First-principles data

According to HSE06 hybrid DFT, SrMoNiP2 in I-4m2 (remark: doubtful: it includes the strain energy of another functional's geometry) has a ΔEf of -0.8 eV atom⁻¹.
According to optPBE-vdW, Y2Cu2Ga in Cmmm (remark: doubtful: it includes the strain energy of another functional's geometry) has a ΔEf of -0.4 eV atom⁻¹.
At the rMS-RPBEl level, Fe2Pt2Cu3Ni3 in Pm (remark: doubtful: it includes the strain energy of another functional's geometry) shows a ΔEf of 0.0 eV atom⁻¹.
According to TPSS, Y2NBr3 in C2/m (remark: doubtful: it includes the strain energy of another functional's geometry) has a ΔEf of -2.0 eV atom⁻¹.
At the AM05 level, LaZr2Sn in Cmcm (remark: doubtful: it includes the strain energy of another functional's geometry) shows a ΔEf of -0.4 eV atom⁻¹.
According to vdW-DF-C09, Tl2HfCl4IBr in Cm has a ΔEf of -1.7 eV atom⁻¹.
According to AM05, Cu4Ge2Te3Se3 in P1 (remark: doubtful: it includes the strain energy of another functional's geometry) has a ΔEf of -0.1 eV atom⁻¹.
According to HSE06 hybrid DFT, CsZnAs in C2/m has a ΔEf of -0.5 eV atom⁻¹.
According to DFT-LDA, Ba4Sr2AlGaO2 in I4/mmm has a ΔEf of -1.3 eV atom⁻¹.
According to r2SCAN meta-GGA, Ra2ZnBi2 in Ibam (remark: doubtful: it includes the strain energy of another functional's geometry) has a ΔEf of -0.8 eV atom⁻¹.
According to r2SCAN meta-GGA, Ti5MoSi4 in P4/m has a ΔEf of -0.8 eV atom⁻¹.
At the DFT-LDA level, ZrTiCu in P4/nmm (remark: doubtful: it includes the strain energy of another functional's geometry) shows a ΔEf of -0.1 eV atom⁻¹.
According to HSE06 hybrid DFT, Mo3SnS7Te in P3m1 (remark: doubtful: it includes the strain energy of another functional's geometry) has a ΔEf of -0.6 eV atom⁻¹.
According to MACE-MPA-0 (machine-learned potential), Pd8Al in I4/mmm has a ΔEf of -0.3 eV atom⁻¹.
According to DFT-LDA, FeCo4 in I4/m (remark: doubtful: it includes the strain energy of another functional's geometry) has a ΔEf of 0.1 eV atom⁻¹.
At the BEEF-vdW level, Bi4P4Te3S in Pm (remark: doubtful: it includes the strain energy of another functional's geometry) shows a ΔEf of 0.1 eV atom⁻¹.
According to r2SCAN meta-GGA, HfTaW2Si2 in Fmm2 has a ΔEf of -0.4 eV atom⁻¹.
At the BLYP level, Sr4SnPbS6 in C2 (remark: doubtful: it includes the strain energy of another functional's geometry) shows a ΔEf of -1.9 eV atom⁻¹.
According to DFT-LDA, SrNi2Ga2 in Fddd (remark: doubtful: it includes the strain energy of another functional's geometry) has a ΔEf of -0.4 eV atom⁻¹.
According to SevenNet-l3i5 (machine-learned potential), Nb4W2C5 in C2 has a ΔEf of -0.3 eV atom⁻¹.
At the MACE-MPA-0 (machine-learned potential) level, LaYSc8Ni10 in I4/mmm shows a ΔEf of -0.4 eV atom⁻¹.
According to SevenNet-0 (machine-learned potential), Cd2Hg3S2Te3 in R3m has a ΔEf of -0.3 eV atom⁻¹.
At the DFT (PBEsol) level, La3YSi4 in Amm2 shows a ΔEf of -0.8 eV atom⁻¹.
At the HSE06 hybrid DFT level, IrSi in P21/c (remark: doubtful: it includes the strain energy of another functional's geometry) shows a ΔEf of -0.8 eV atom⁻¹. When IrSi (Pnma) is measured, the formation enthalpy is -0.6675 eV/atom (powder, high-temperature direct synthesis calorimetry).